GGA-PBEsol gives CrPd2Ag (space group P4/mmm) (8 GPa) a D(E) averaged from about 0.2 eV below to about 0.2 eV above EF of 0.782 states/eV per atom, a mean carrier speed at the Fermi energy of 3.081 10⁵ m/s, a spin polarisation near the Fermi level of 76.57 %, a maximum atom-resolved spin moment of 3.110 μ_B and an orbital moment m_orb of the most strongly magnetic element of 0.006 μ_B.
rSCAN predicts that MnCu2Ga (space group Fm-3m) (input structure in space group I4/mmm) has a D(E) averaged from about 0.2 eV below to about 0.2 eV above EF of 0.309 states/eV per atom, a mean carrier speed at the Fermi energy of 8.280 10⁵ m/s, a spin polarisation near the Fermi level of -10.40 % and a maximum atom-resolved spin moment of 3.866 μ_B.
GGA-PBEsol gives TiFe3Ga2 (space group P4/mmm) a D(E) averaged from about 0.2 eV below to about 0.2 eV above EF of 0.850 states/eV per atom, a spin polarisation near the Fermi level of -54.91 % and a maximum atom-resolved spin moment of 1.220 μ_B.
r²SCAN gives La4PTe2Se (space group P2/m) (in the unit cell of La4PTe2S) a D(E) averaged from about 0.2 eV below to about 0.2 eV above EF of 0.440 states/eV per atom, a VRH shear modulus G of 36.88 GPa, a Young's modulus E in the Hill approximation of 94.47 GPa, a Poisson's ratio from the Hill-averaged bulk and shear moduli of 0.281, a longitudinal acoustic velocity (polycrystalline average) of 4.381 km s⁻¹ and a polycrystalline transverse sound velocity of 2.418 km s⁻¹.
GGA-PBEsol gives Y2SbO2 (space group I4/mmm) a D(E) averaged from about 0.2 eV below to about 0.2 eV above EF of 0.131 states/eV per atom.
EV93 predicts that MnRuSi4 (space group P4/mmm) has a D(E) averaged from about 0.2 eV below to about 0.2 eV above EF of 0.473 states/eV per atom.
r²SCAN gives HfW3C2N2 (space group R-3m) a D(E) averaged from about 0.2 eV below to about 0.2 eV above EF of 0.566 states/eV per atom, an elastic constant C11 of 447.6 GPa, an elastic constant C12 of 236.6 GPa, an elastic constant C13 of 311.9 GPa, an elastic constant C33 of 355.4 GPa and an elastic constant C44 of 72.40 GPa.
GGA-PBEsol predicts that MnFeZn4 (space group Immm) (+3.38% shear strain between [100] and [001]) has a D(E) averaged from about 0.2 eV below to about 0.2 eV above EF of 0.561 states/eV per atom, a spin polarisation near the Fermi level of -43.19 %, a maximum atom-resolved spin moment of 3.170 μ_B, a strain-induced change in total energy of 2.972 meV atom⁻¹ and a shear stress σs of 2.103 GPa.
LDA gives U2BiN2 (space group I4/mmm) ((001) biaxial strain, ε = +0.8%) a D(E) averaged from about 0.2 eV below to about 0.2 eV above EF of 1.858 states/eV per atom, a spin polarisation near the Fermi level of 96.84 % and a maximum atom-resolved spin moment of 1.183 μ_B.
PBEsol+SOC gives Mn2Rh3Sb (space group P-3m1) a D(E) averaged from about 0.2 eV below to about 0.2 eV above EF of 0.600 states/eV per atom, a maximum atom-resolved spin moment of 3.748 μ_B and a largest orbital moment magnitude on any atom of 0.020 μ_B.
LDA gives MnCoB2 (space group Pmc21) (6 GPa) a D(E) averaged from about 0.2 eV below to about 0.2 eV above EF of 0.911 states/eV per atom, a spin polarisation near the Fermi level of 11.46 % and a maximum atom-resolved spin moment of 0.551 μ_B.
GGA-PBEsol gives In2BiSb (space group P21/m) (+1.5% (100) biaxial strain, out-of-plane dimension fixed) (remark: doubtful) a D(E) averaged from about 0.2 eV below to about 0.2 eV above EF of 0.346 states/eV per atom and a strain-induced change in total energy of 4.148 meV atom⁻¹.
LDA predicts that Ta3Pt3Cu4 (space group P3m1) has a D(E) averaged from about 0.2 eV below to about 0.2 eV above EF of 0.568 states/eV per atom.
r²SCAN gives hcp Ru (space group P63/mmc) (uniaxial strain ε = -1.5% along [11-20]) a D(E) averaged from about 0.2 eV below to about 0.2 eV above EF of 0.783 states/eV per atom, a mean carrier speed at the Fermi energy of 6.731 10⁵ m/s, a strain-induced change in total energy of 5.574 meV atom⁻¹ and a σ (uniaxial, tension positive) of -8.469 GPa.
optB88-vdW predicts that Heusler TiRu2Si has a D(E) averaged from about 0.2 eV below to about 0.2 eV above EF of 0.025 states/eV per atom.
AM05 gives VC (space group Cmcm) (in the unit cell of VB) a D(E) averaged from about 0.2 eV below to about 0.2 eV above EF of 0.759 states/eV per atom and a mean carrier speed at the Fermi energy of 3.698 10⁵ m/s.
TM predicts that AlB2-type TaB2 has a D(E) averaged from about 0.2 eV below to about 0.2 eV above EF of 0.337 states/eV per atom and a mean carrier speed at the Fermi energy of 8.716 10⁵ m/s.
r²SCAN gives GdMnRuPb2 (space group I-4m2) a D(E) averaged from about 0.2 eV below to about 0.2 eV above EF of 0.400 states/eV per atom, a spin polarisation near the Fermi level of 5.77 % and a maximum atom-resolved spin moment of 6.949 μ_B.
LDA gives NbAu2Zn (space group Fm-3m) (in the unit cell of NbRh2Zn) a D(E) averaged from about 0.2 eV below to about 0.2 eV above EF of 0.534 states/eV per atom and a mean carrier speed at the Fermi energy of 4.889 10⁵ m/s.
optB88-vdW gives HgInSb (space group C2/m) (in the unit cell of HgBiSb) a D(E) averaged from about 0.2 eV below to about 0.2 eV above EF of 0.523 states/eV per atom.
LDA gives CrBiO3 (space group Pm-3m) (remark: not the ground state) a D(E) averaged from about 0.2 eV below to about 0.2 eV above EF of 0.244 states/eV per atom, a spin polarisation near the Fermi level of 59.10 % and a maximum atom-resolved spin moment of 2.447 μ_B. Experiment gives CrBiO3 (C2/c) an ordered moment of 2.55 μB (for Cr, by neutron diffraction).
mBEEF predicts that Ge2TiSe2Te2 (space group C2/m) (remark: doubtful: the cell's symmetry or starting geometry may have kept it from a lower structure) has a D(E) averaged from about 0.2 eV below to about 0.2 eV above EF of 0.267 states/eV per atom.
LDA predicts that Ba2In5Al3 (space group P-4m2) (at 0.5 GPa) (remark: doubtful) has a D(E) averaged from about 0.2 eV below to about 0.2 eV above EF of 0.293 states/eV per atom.
HSE12s predicts that KZrS2 (space group R-3m) has a D(E) averaged from about 0.2 eV below to about 0.2 eV above EF of 0.354 states/eV per atom and a mean carrier speed at the Fermi energy of 5.800 10⁵ m/s.